r²SCAN predicts that trigonal In2Al3BN6 (space group P3m1) has a hole effective mass (harmonic mean over directions) of 0.671 m_e.
r²SCAN gives monoclinic Ta2NbVO10 (space group Pm) (+2% strain applied along the [100] axis) a cell volume per atom of 13.6 Å³ per atom.
LDA gives wurtzite MgS (under biaxial strain of -0.8% in the (0001) plane) a calculated minimum direct band gap of 3.293 eV.
PBEsol predicts that tetragonal Sn3Se2Te (space group I4/mmm) (under biaxial strain of -1% in the (100) plane) has a lattice parameter c of 18.00 Å, a theoretical density of 6.419 g cm⁻³, an average nearest-neighbor distance of 2.951 Å, a minimum first-shell distance around Se of 2.924 Å, a longest Se bond length in the first coordination shell of 3.040 Å and a strain along the (100) plane normal of 1.026 %.
MACE-MPA-0 (machine-learned potential) predicts that monoclinic Zr5Te2Se2 (space group C2/m) (under biaxial strain of +1% in the (100) plane) has a strain energy of 1.572 meV/atom and a direction-averaged in-plane stress σ_ip (positive for tension) of 1.045 GPa.
GFN1-xTB (tight binding) gives WMo3S8 (space group Imm2) (remark: doubtful: it relaxed to a cell whose proportions differ from the given one's by over 8%) a cell volume per atom of 17.6 Å³ per atom.
PBE gives monoclinic CdZn3O4 (space group Pm) a unit-cell parameter a of 5.452 Å, a cell length b of 3.356 Å, a lattice parameter c of 5.889 Å, a theoretical density of 5.742 g cm⁻³, an average nearest-neighbor distance of 2.021 Å and a ∠(a, c) of the conventional cell of 90.37 deg.
PW91+U gives tetragonal Li4ZrTiSi2O10 (space group P4mm) (under biaxial strain of +2.4% in the (001) plane) a calculated band gap E_g of 3.56 eV.
PBEsol gives orthorhombic perovskite RbNbO3 (+2.4% strain applied along the [001] axis) (remark: doubtful) an average nearest-neighbor distance of 2.078 Å and a minimum first-shell distance around O of 1.855 Å.
PBE gives monoclinic In4Al4As7Sb (space group Pm) a formation energy of -0.31 eV/atom.
SevenNet-l3i5 (machine-learned potential) gives cubic Mn6IrNiN2 (space group Fm-3m) a softest optical mode frequency at q = 0 (negative if unstable) of -61.11 1/cm.
PBEsol gives tetragonal PbAl2ZrO6 (space group P4/mmm) (remark: doubtful) a hole effective mass (harmonic mean over directions) of 0.454 m_e.
revPBE predicts that B2 PtMn (space group Pm-3m) (remark: not the ground state) has a calculated band gap E_g of 0.00 eV. In the lab, PtMn (P4/mmm) shows a band gap of 0 eV (metallic, no gap).
PBE gives InGa2N3 (space group P3m1) a unit-cell parameter a of 3.335 Å, a lattice parameter c of 16.41 Å, a theoretical density of 6.225 g cm⁻³ and an average nearest-neighbor distance of 2.005 Å.
rigid-ion Morse (force field) gives cubic Ba2ZrTiO6 (space group Fm-3m) (+1.5% [110] uniaxial strain, lateral dimensions fixed) (remark: without LO-TO splitting) a top zone-centre optical mode of 834 1/cm.
HSE06@PBE gives monoclinic HgMg3S4 (space group Pm) (under 4.5 GPa) a calculated minimum direct band gap of 2.969 eV.